{"compound": "tetragonal Zr4CSb4", "space_group": "I4/mmm, No. 139", "method": "PBEsol", "density [g/cm³]": 5.335, "mean distance to the nearest neighbour [Å]": 2.635, "lattice constant a [Å]": 4.555, "lattice constant c [Å]": 25.92, "mean distance from the Sb site to its first shell of neighbours [Å]": 3.002}
{"compound": "orthorhombic HfNb3O8", "space_group": "C222, No. 21", "method": "r2SCAN", "density of states within about 0.4 eV of the Fermi level [states/eV per atom]": 0.425}
{"compound": "orthorhombic NbSi", "space_group": "Cmmm, No. 65", "method": "PBE", "density of states within about 0.2 eV of the Fermi level [states/eV per atom]": 0.529}
{"compound": "tetragonal VNb2GeSi5", "space_group": "I4mm, No. 107", "method": "r2SCAN", "volume [Å³/atom]": 14.3}
{"compound": "W4Cr3", "space_group": "C2/m", "method": "PBE", "calculated band gap [eV]": 0.00}
{"compound": "cubic LiMgF3", "space_group": "Pm-3m, No. 221", "method": "PBE+D3(BJ)", "volume [Å³/atom]": 11.6}
{"compound": "monoclinic sodium hydrogen sulfide", "space_group": "P21/m, No. 11", "method": "LDA", "lowest optical phonon at the zone centre (negative if imaginary) [cm⁻¹]": 80.21}
{"compound": "hexagonal yttria", "space_group": "P6/mmm, No. 191", "method": "PBE", "static dielectric constant": 11.9, "observed": "Y2O3 (Ia-3): static permittivity 15 (gate dielectric)"}
{"compound": "Al8Te3Se3S2", "space_group": "P3m1", "method": "r2SCAN+D4", "hole mass (harmonic mean over directions) [m_e]": 0.334}
{"compound": "tetragonal ordered Ba0.5Sr0.5HfO3", "space_group": "P4/mmm, No. 123", "system": "+1.5% biaxial strain in the (110) plane", "method": "HSE06@PBE", "calculated smallest direct gap [eV]": 5.509}
{"compound": "trigonal ordered Hf0.5Zr0.5N", "space_group": "P3m1, No. 156", "method": "PET-MAD-S 1.6 (machine-learned potential)", "volume [Å³/atom]": 11.8}
{"compound": "willemite-II silicon nitride", "system": "+2% biaxial strain in the (001) plane", "method": "PBEsol", "remark": "doubtful", "hole mass (harmonic mean over directions) [m_e]": 1.333}
{"compound": "NbPt2Si3", "space_group": "Pmc21", "method": "LDA", "volume [Å³/atom]": 14.9}
{"compound": "cubic SnZn3Zr4O12", "space_group": "Im-3, No. 204", "system": "on the lattice of SnZn3Ti4O12", "method": "HSE06", "calculated band gap [eV]": 4.68}
{"compound": "orthorhombic Pb3HfNb2O9", "space_group": "Cmmm, No. 65", "method": "TPSS", "density of states within about 0.4 eV of the Fermi level [states/eV per atom]": 0.294}
{"compound": "P4Te3", "space_group": "R-3m", "method": "rVV10", "remark": "doubtful", "density of states within about 0.2 eV of the Fermi level [states/eV per atom]": 0.123}
{"compound": "Fe4Co3", "space_group": "R3", "system": "at 5 GPa", "method": "MEAM (force field)", "volume [Å³/atom]": 11.3}
{"compound": "orthorhombic TiW", "space_group": "Cmmm, No. 65", "system": "+3.6% uniaxial strain along [001]", "method": "PBE", "lattice constant a [Å]": 3.132, "lattice constant b [Å]": 4.508, "lattice constant c [Å]": 4.649, "density [g/cm³]": 11.72, "mean distance to the nearest neighbour [Å]": 2.745, "shortest distance from Ti to its first shell of neighbours [Å]": 2.745}
{"compound": "tetragonal Ba2TiSnO6", "space_group": "P4/mmm, No. 123", "system": "+3% biaxial strain in the (001) plane", "method": "PBEsol", "volume [Å³/atom]": 14.0}
{"compound": "WSSe", "system": "ultrathin sheet, +0.8% biaxial strain in its plane", "method": "LAK", "hole mass (harmonic mean over directions) [m_e]": 2.123, "energy relative to the unstrained cell [meV/atom]": 1.985, "mean in-plane stress, positive in tension [N/m]": 1.313}
{"compound": "rhombohedral HfMoCSi", "space_group": "R3m, No. 160", "method": "PBEsol", "volume [Å³/atom]": 14.0}
{"compound": "trigonal CaV2As2", "space_group": "P-3m1, No. 164", "system": "+1.5% biaxial strain in the (0001) plane", "method": "PBE", "density of states within about 0.2 eV of the Fermi level [states/eV per atom]": 0.506, "energy relative to the unstrained cell [meV/atom]": 4.889, "mean in-plane stress, positive in tension [GPa]": 2.656}
{"compound": "elpasolite cesium silver antimony chloride", "method": "PET-OMat-S (machine-learned potential)", "volume [Å³/atom]": 31.8, "observed": "volume 30.32 Å³/atom (213 K, diffraction)"}
{"compound": "orthorhombic NbCoAl", "space_group": "Amm2, No. 38", "system": "-0.5% uniaxial strain along [010]", "method": "PET-OMat-S (machine-learned potential)", "volume [Å³/atom]": 14.1}
{"compound": "rhombohedral MgNiTi2O6", "space_group": "R3, No. 146", "system": "-1% biaxial strain in the (0001) plane", "method": "PBEsol", "volume [Å³/atom]": 9.9}
{"compound": "rhombohedral Mg2TiSnO6", "space_group": "R3, No. 146", "method": "MACE-MPA-0 (machine-learned potential)", "volume [Å³/atom]": 11.2}
{"compound": "hexagonal SbIn2Bi3", "space_group": "P-6m2, No. 187", "system": "-1.5% biaxial strain in the (10-10) plane", "method": "PBE", "remark": "doubtful", "energy relative to the unstrained cell [meV/atom]": 0.650}
{"compound": "rhombohedral ordered InP0.5As0.5", "space_group": "R3m, No. 160", "method": "mBJ", "calculated smallest direct gap [eV]": 0.743}
{"compound": "hexagonal titanium aluminum carbide 312", "space_group": "P63/mmc, No. 194", "method": "PBE", "remark": "doubtful: it includes the strain energy of another functional's geometry", "formation energy [eV/atom]": -0.82}
{"compound": "rhombohedral ordered SnZr0.5Hf0.5O3", "space_group": "R3m, No. 160", "method": "PBEsol", "lowest optical phonon at the zone centre (negative if imaginary) [cm⁻¹]": 61.60}
{"compound": "trigonal NbSiC2", "space_group": "P3m1, No. 156", "method": "WC", "density of states within about 0.2 eV of the Fermi level [states/eV per atom]": 0.592, "mean Fermi velocity [10⁵ m/s]": 3.016}
{"compound": "orthorhombic Ni2PtPd", "space_group": "Pmmm, No. 47", "method": "SevenNet-0 (machine-learned potential)", "formation energy [eV/atom]": -0.04}